PBE predicts that NaAu3O2 in P-3m1 has a hole eff. mass (directional harmonic avg.) of 0.608 m₀, an elastic stiffness c11 of 25.68 GPa, an elastic stiffness c12 of 19.71 GPa, an elastic stiffness c13 of 7.71 GPa and an elastic stiffness c33 of 14.99 GPa.
r2SCAN+D3(BJ) predicts that wurtzite CuCl in P63mc (+1.6% uniaxial strain along [1-100]) has a hole eff. mass (directional harmonic avg.) of 1.142 m₀, an E(ε) − E(0) of 0.375 meV/atom and a uniaxial stress σ (positive in tension) of 0.390 GPa. In the lab, unstrained CuCl (F-43m) shows a hole mass of 2 m_e (experimental value from a literature table).
PBE gives AgAuS in Cmcm a hole eff. mass (directional harmonic avg.) of 0.126 m₀.
revPBE+D3(BJ) gives PbSiBr6 in C2 a hole eff. mass (directional harmonic avg.) of 1.540 m₀.
PBEsol gives a sheet of SnPtS4 (+1% uniaxial strain along a shortest lattice vector) a hole eff. mass (directional harmonic avg.) of 0.470 m₀, an E(ε) − E(0) of 0.881 meV/atom and an in-plane uniaxial stress (+ tensile, − compressive) of 0.823 N/m.
PBEsol gives HgZn2Te3 in P6_3mc (remark: doubtful: the gap is so narrow that the bands may be inverted) a hole eff. mass (directional harmonic avg.) of 0.086 m₀.
rev-vdW-DF2 predicts that YAlN2 in R-3m has a hole eff. mass (directional harmonic avg.) of 0.444 m₀, an isotropic shear modulus μ (Hill approximation) of 87.91 GPa, a modulus of elasticity (Hill average) of 227.8 GPa, an elastic stiffness c11 of 327.6 GPa and an elastic stiffness c12 of 132.9 GPa.
r2SCAN gives ordered CuIn0.5Al0.5Se2 in P-3m1 a hole eff. mass (directional harmonic avg.) of 0.624 m₀.
PBEsol predicts that BaAl2ZrO6 in I-42m has a hole eff. mass (directional harmonic avg.) of 0.971 m₀.
r2SCAN gives ordered LiTa0.5Nb0.5O3 in R3 a hole eff. mass (directional harmonic avg.) of 1.865 m₀.
PBEsol+D3(BJ) predicts that B3 silver monobromide (+1.5% biaxial strain in the (001) plane, other dimensions held) has a hole eff. mass (directional harmonic avg.) of 0.459 m₀, an E(ε) − E(0) of 2.752 meV/atom and a direction-averaged in-plane stress σ_ip (positive for tension) of 1.176 GPa. In the lab, unstrained AgBr (Fm-3m) shows a hole mass of 1.71 m_e (single crystal, polaron mass; one of two values from band anisotropy, cyclotron resonance).
RPBE predicts that titanium orthosilicate (TiSiO4) in F-43m (remark: doubtful) has a hole eff. mass (directional harmonic avg.) of 1.674 m₀.